First-principles data

[r2SCAN] Cs₂LiAcBr₆ [Fm3̄m, no. 225]: ion-clamped dielectric constant (r²SCAN) = 3.00
[r2SCAN] perovskite KMgF₃: ion-clamped dielectric constant (r²SCAN) = 2.04 [experiment: electronic permittivity = 1.85 (single crystal, infrared reflectivity at room temperature)]